Compound; Space group; System; Theory; Remark; Result; expt.
ordered Hf0.5Zr0.5N; #12; +1.6% biaxial strain in the (010) plane; DFT (PBE); -; mean density of states in a window of roughly ±0.2 eV centred on EF 0.308 states/eV per atom; -
Mg2Zn2STe3; Pmm2; -; r²SCAN+D3(BJ); -; computed Eg^dir 1.694 eV; -
BeBrCl; Ima2; -; PBE+D3(BJ); without LO-TO splitting; maximum zone-center phonon frequency (no LO-TO splitting) 649 cm^-1; -
VN; P4/nmm; at 4 GPa; SevenNet-l3i5 (machine-learned potential); -; mean atomic volume 8.6 Å³/atom; VN (Fm-3m) at ambient pressure: volume = 8.77 Å³/atom (diffraction)
In2NiSn; P3m1; -; SevenNet-l3i5 (machine-learned potential); -; formation energy 0.02 eV atom⁻¹; -
TaBiSb2O10; Pm; -; r2SCAN meta-GGA; doubtful; mean density of states in a window of roughly ±0.4 eV centred on EF 0.161 states/eV per atom; -
Sr2TiHfO6; I4/m; -; DFT (PBE); -; mean atomic volume 13.1 Å³/atom; -
half-Heusler ZrCoSb; -; -; TASK; -; hole conductivity effective mass (directional harmonic mean) 1.098 m_e; -
CoPdNi2; C2/m; -; DFT (PBEsol); -; formation energy 0.06 eV atom⁻¹; -
Cu2InAlO4; P-3m1; +1.6% biaxial strain in the (0001) plane; DFT (PBE); -; electron effective mass 0.55 m_e; -
Ba3 Hf1 O9 Zr2; #123; -; DFT-LDA; doubtful: it includes the strain energy of another functional's geometry; formation energy -3.82 eV atom⁻¹; -
Pt1 S2 Se2 Ti1; #10; -; SevenNet-0 (machine-learned potential); doubtful: it includes the strain energy of another functional's geometry; formation energy -0.77 eV atom⁻¹; -
Cd1 Mg2 O4 Sn1; #123; -; AM05; -; mean density of states in a window of roughly ±0.2 eV centred on EF 0.104 states/eV per atom; -
As1 Si1 W1; #129; -; DFT (PBE); -; "second-order elastic constant C33 272.9 GPa; second-order elastic constant C44 91.49 GPa; ν (Hill average) 0.295; longitudinal wave velocity of the polycrystalline aggregate 5.192 km s⁻¹; transverse elastic wave velocity in the polycrystal 2.801 km s⁻¹; elastic-constant Debye temperature TD 371.8 K"; -
Co1 Ni1 Ru1 Si6; #44; -; DFT (PBEsol); -; "cell parameter a 3.788 Å; b-axis lattice constant 5.529 Å; lattice constant c 11.49 Å; density 5.345 g/cm³; average nearest-neighbour interatomic distance 2.319 Å"; -
Cr1 H2 Sc1; #47; +2% uniaxial strain along [001]; MACE-MPA-0 (machine-learned potential); -; "E_strain 1.177 meV per atom; σ (uniaxial, tension positive) 1.802 GPa"; -
Li16 N8 Nb2 O1; #148; +1.5% biaxial strain in the (11-20) plane; PET-OMat-S (machine-learned potential); -; "E_strain 2.202 meV per atom; mean biaxial stress (tension positive) 2.345 GPa"; -
Ta2TiC3; P-3m1; on the lattice of Ta2VC3; DFT (PBE); -; "average nearest-neighbour interatomic distance 2.186 Å; average distance from the Ti site to its 6 nearest neighbors 2.172 Å"; -
Al1 Gd1 O3; #156; -; DFT-LDA; -; net spin moment 1.40 μ_B/atom; -
Fe1 Ge3 Mn4; #162; -; DFT (PBE); -; largest atomic spin magnetic moment 3.090 μB; -
Ba1 O3 Ti1; #38; -; DFT (PBEsol); -; "cell parameter a 3.955 Å; b-axis lattice constant 5.654 Å; lattice constant c 5.672 Å; density 6.106 g/cm³; average nearest-neighbour interatomic distance 2.072 Å; minimum first-shell coordination distance d_min of Ba 2.754 Å"; "a = 3.99, b = 5.669, c = 5.682 Å (diffraction, on the paper's own axes); Ba1 O3 Ti1 (phase II): density = 6.02 g/cm³ (calculated density, as from X-ray cell)"
C1 N1 Ti1 V1; #160; +2% uniaxial strain along [1-100]; DFT (PBEsol); -; "cell parameter a 2.987 Å; lattice constant c 14.43 Å; density 5.647 g/cm³; average nearest-neighbour interatomic distance 2.072 Å; minimum first-shell coordination distance d_min of Ti 2.101 Å; maximum distance from Ti to its first-shell neighbors 2.134 Å"; -
Li2SnN2; P-3m1; +1.5% uniaxial strain along [0001]; HSE06@PBE; -; computed Eg^dir 3.252 eV; -
calcite-type CoCO3; -; +1.5% uniaxial strain along [0001]; HSE06 hybrid DFT; -; "computed Eg^dir 4.839 eV; largest atomic spin magnetic moment 2.750 μB"; -
ordered W0.5Mo0.5N; #156; +1% uniaxial strain along [11-20]; PET-OMAD-S (machine-learned potential); -; mean atomic volume 11.5 Å³/atom; -
α′-Ag3In; #221; -; CHGNet 0.3.0 (machine-learned potential); -; mean atomic volume 19.0 Å³/atom; volume = 17.79 Å³/atom (diffraction)
Mg1 O3 Ti1; #99; -; DFT (PBE); -; mean atomic volume 12.9 Å³/atom; Mg1 O3 Ti1 (R-3): volume = 10.25 Å³/atom (diffraction)
C2 K2 Pt1; #164; +2% biaxial strain in the (0001) plane, other dimensions held; GLLB-SC; doubtful: the differences between the cells may be largely numerical noise or rounding; electron effective mass 0.37 m_e; -
ordered W0.5Mo0.5Te2; #187; at 4.5 GPa; optB88-vdW; -; mean atomic volume 24.0 Å³/atom; -
Hf3 Ni2 Si3; #63; +1% biaxial strain in the (001) plane; DFT-LDA; -; "cell parameter a 3.821 Å; b-axis lattice constant 9.770 Å; lattice constant c 12.65 Å; density 10.37 g/cm³; average nearest-neighbour interatomic distance 2.426 Å; minimum first-shell coordination distance d_min of Si 2.258 Å"; "Hf3 Ni2 Si3 (Cmcm): a = 3.831, b = 9.862, c = 13.003 Å (diffraction, on the paper's own axes); unstrained Hf3 Ni2 Si3 (orthorhombic, Cmcm): density = 9.97 g/cm³ (X-ray density, X-ray diffraction)"
Mn1 Ni6 Pt1; #123; -; r2SCAN meta-GGA; -; net spin moment 1.05 μ_B/atom; -
Al1 C2 Nb1 Ti2; #156; at 12 GPa; SevenNet-0 (machine-learned potential); -; mean atomic volume 12.3 Å³/atom; -